Simulation summary

Y6PSb5 in C2/m by PBEsol => formation energy -1.25 eV/atom
Y-Sc-Cu compound YSc$_2$Cu in Cmcm by mBEEF (remark: doubtful: it includes the strain energy of another functional's geometry) => formation energy -0.14 eV/atom
Ti-Ni-Ag-Al compound Ti$_4$Ni$_3$Ag$_5$Al$_4$ in P$\bar{4}$3m by SevenNet-0 (machine-learned potential) => formation energy -0.22 eV/atom
titanium molybdenum germanide Ti$_2$MoGe$_6$ in C222 by r2SCAN+rVV10 (remark: doubtful: it includes the strain energy of another functional's geometry) => formation energy -0.33 eV/atom
Pd4Au2Cu5 in C2/m by PBEsol => formation energy -0.09 eV/atom
Ti2Mo3Si3 in Ibam by HSE06 (remark: doubtful: it includes the strain energy of another functional's geometry) => formation energy -0.64 eV/atom
ZrS$_2$Br$_2$ in P$\bar{1}$, two-dimensional structure, 1 layer by HSE06+D3(BJ) (remark: doubtful: it includes the strain energy of another functional's geometry) => formation energy -1.43 eV/atom
PbSrHfS4 in Cmmm by PET-OMat-S (machine-learned potential) => formation energy -1.33 eV/atom
Y-Zn-Ga compound YZn$_2$Ga$_2$ in I4/mmm by MS-B86bl (remark: doubtful: it includes the strain energy of another functional's geometry) => formation energy -0.47 eV/atom
CoTeS in P3m1 by r2SCAN+rVV10 => formation energy -0.28 eV/atom
Mg-Y-Ru compound Mg$_3$Y$_4$Ru$_2$ in P2/m by HSE06 (remark: doubtful: it includes the strain energy of another functional's geometry) => formation energy -0.26 eV/atom
Sr-Ca-Sn compound SrCaSn in Pnma by HSE06 => formation energy -0.74 eV/atom
Ba$_2$Pd$_2$Se$_3$S in Pm by WC => formation energy -1.27 eV/atom
Pb$_4$Sn$_4$S$_2$Te$_5$Se in P2/m by r²SCAN => formation energy -0.43 eV/atom
ordered Rb$_{0.8}$K$_{0.2}$F in I4/mmm by r2SCAN+SOC => formation energy -2.88 eV/atom
Ti-Co compound TiCo in Cmcm by PBEsol => formation energy -0.42 eV/atom; vs measured: TiCo (Pm-3m): formation enthalpy = -82.6 kJ/mol (298 K, direct synthesis calorimetry)
Zr3Ti3Ge2P in P-62m by LDA (remark: doubtful: it includes the strain energy of another functional's geometry) => formation energy -1.02 eV/atom
V-Mn-Ru compound V$_5$MnRu$_6$ in Cmmm by HSE06 (remark: not the ground state; doubtful: it includes the strain energy of another functional's geometry) => formation energy -0.44 eV/atom
TaW5Mo in Fmm2 by BEEF-vdW (remark: doubtful: it includes the strain energy of another functional's geometry) => formation energy -0.03 eV/atom
InAl5Sb5As in Pm by TPSS (remark: doubtful: it includes the strain energy of another functional's geometry) => formation energy -0.15 eV/atom
magnesium copper oxide Mg$_3$CuO$_4$ in Pm$\bar{3}$m by HSE06 (remark: doubtful: it includes the strain energy of another functional's geometry) => formation energy -2.22 eV/atom
hafnium niobium carbide HfNb$_2$C$_3$ in P$\bar{3}$m1 by r2SCAN+SOC => formation energy -0.86 eV/atom
LaTa2Ir2 in I4/mmm by HSE06 => formation energy -0.74 eV/atom
YAlO$_2$S in P4mm by PBEsol => formation energy -2.86 eV/atom
SrGaAlSe4 in P4/nbm by r2SCAN+D3(BJ)-ATM => formation energy -1.35 eV/atom
Ga3B2P3Sb2 in R3m by r2SCAN+SOC (remark: doubtful: it includes the strain energy of another functional's geometry) => formation energy -0.03 eV/atom
potassium manganese chloride K$_2$MnCl$_6$ in Fm$\bar{3}$m by r2SCAN+rVV10 (remark: doubtful: it includes the strain energy of another functional's geometry) => formation energy -1.79 eV/atom
Ta2RuCo5 in Cmmm by N12 => formation energy -0.25 eV/atom
Sc-Au-Al-Zn compound Sc$_3$Au$_2$AlZn$_3$ in Cm by HSE06 (remark: doubtful: it includes the strain energy of another functional's geometry) => formation energy -0.61 eV/atom
Ti-Mo-W-Rh compound Ti$_6$MoW$_3$Rh$_2$ in I4mm by MS2 (remark: doubtful: it includes the strain energy of another functional's geometry) => formation energy -0.28 eV/atom
InSb$_3$S$_2$Te$_4$ in P1, two-dimensional structure, 1 layer by rVV10 => formation energy -0.12 eV/atom
TiSiO$_4$ in P6$_3$mc by r2SCAN+rVV10 => formation energy -3.12 eV/atom